With PET-OMAD-S (machine-learned potential), we obtain for a two-dimensional crystal of Br6CdPb2 a mean in-plane stiffness (2D Young's modulus) of 15.89 N/m.
With DFT (PBE), we obtain for monoclinic Cd3Mg3S8Se4Zn6 (#8) a hole conductivity effective mass (directional harmonic mean) of 0.479 m0.
With DFT (PBEsol), we obtain for a neutral H vacancy in H2NiO2 (P-3m1) (under +0.75% of biaxial strain in the (0001) plane, 45-atom cell) a total magnetic moment per cell of 17 Bohr magnetons and a maximum local spin moment of 1.566 Bohr magnetons.
Calculations on monoclinic LiPSe2 (#9) (biaxially strained by +2.4% in the ordered crystal's own (100) plane) with DFT (PBE) yield a lattice parameter a of 12.27 Å, a b-axis lattice constant of 5.703 Å and a cell parameter along the c axis of 5.667 Å.
With DFT (PBEsol), we obtain for Mg2CdHgTe4 (Pm) a theoretical width of the largest electronic gap close to E_F of 0.702 eV and a theoretical energy of the lowest unoccupied state relative to the highest occupied state of 0.702 eV.
Calculations on a two-dimensional crystal of monoclinic HfPtS2Se2 (#6) (number of layers: 2) with HSE06@PBE yield a theoretical minimum direct band gap of 1.356 eV.
Calculations on a hexagonal iron monoantimonide(11-20) slab (#194) (6.0 Å slab) with DFT (PBEsol) yield a total magnetic moment per atom of 1.06 μB per atom.
Calculations on a C dopant on a N site (next to 1 Ti and 5 Zr) in tetragonal ordered Zr0.75Ti0.25N (#123) (1/16 substitution) with r2SCAN meta-GGA yield a substitution energy of 1.57 eV.
Calculations on a Zr dopant on an Al site in rhombohedral ordered In1.5Al0.5O3 (#146) (1/4 substitution) with DFT (PBEsol) (remark: doubtful: it includes the strain energy of another functional's geometry) yield a substitution energy of -0.71 eV.
Calculations on a rhombohedral ordered Cd0.5Zn0.5O(11-20) slab (#160) (5.0 Å slab) with DFT (PBEsol) yield a mean NN distance of 1.944 Å, a film thickness (nucleus to nucleus) of 3.618 Å and a smallest interatomic separation of 1.849 Å.
With MACE-MPA-0 (machine-learned potential), we obtain for Sc2AlBiO6 (R3) an average volume per atom of 12.0 Å3/atom.
With PBE+D3(BJ), we obtain for a two-dimensional crystal of monoclinic Hf2S3Se3Zr (#8) (number of layers: 2) a mean NN distance of 2.580 Å, a thickness between the outermost atoms of 9.222 Å and an avg. interlayer spacing of 5.973 Å.
Calculations on Se (Pm-3m) with DFT-LDA yield an electronic DOS in a window of about ±0.4 eV centered on the Fermi energy of 0.507 states/eV per atom.
Calculations on a hexagonal C2WZr(11-20) slab (#187) (6.1 Å slab) with WC yield a vacuum work function of 3.12 eV.
Calculations on LiH (Fm-3m) with SevenNet-0 (machine-learned potential) yield an average volume per atom of 8.0 Å3/atom. In experiments on LiH (Fm-3m), the volume is 8.45 Å³/atom (diffraction).
Calculations on a Sr dopant on a K site (site 1 of 2) in rhombohedral AuC2KN2 (#148) (1/6 substitution) with DFT (PBE) yield a lattice parameter a of 7.371 Å, a cell parameter along the c axis of 26.42 Å, an average distance from the impurity site to the 6 nearest atoms of 2.632 Å and a ΔV/V (per-atom volumes) of -4.553 %.
Calculations on a neutral Sb vacancy (8-fold site) in tetragonal AgSb3Ta2 (#115) (supercell of 24 atoms) with DFT (PBE) yield an electronic DOS in a window of about ±0.4 eV centered on the Fermi energy of 0.650 states/eV per atom.
With r2SCAN meta-GGA, we obtain for a neutral Pt vacancy in cubic Ga7Pt3 (#229) (40-atom supercell, Pt-rich conditions) an E_f of 2.63 eV.
With PET-OMat-S (machine-learned potential), we obtain for chalcopyrite silver gallium sulfide an average volume per atom of 22.1 Å3/atom. In the lab, AgGaS2 (I-42d) shows a volume of 21.15 Å³/atom (diffraction).
Calculations on a neutral Te vacancy (site 4 of 6) in trigonal Bi2SbTe3 (#156) (pure-element reservoirs, 36-atom supercell) with revPBE+D3(BJ) (remark: doubtful: it includes the strain energy of another functional's geometry) yield an E_f of 2.12 eV.
Calculations on TaNb3N4 (P-6m2) with SevenNet-0 (machine-learned potential) yield a formation energy per atom of -1.01 eV atom⁻¹.
With r2SCAN+rVV10, we obtain for monoclinic BiSbTe3 (#12) (remark: doubtful: it includes the strain energy of another functional's geometry) a formation energy per atom of -0.19 eV atom⁻¹.
With DFT (PBE), we obtain for a sheet of TaMoSe4 a lattice parameter a of 3.406 Å, a b-axis lattice constant of 5.905 Å and a thickness between the outermost atoms of 3.352 Å.
Calculations on orthorhombic Ba2CaO9Zr3 (#38) with DFT (PBE) yield an average volume per atom of 14.9 Å3/atom.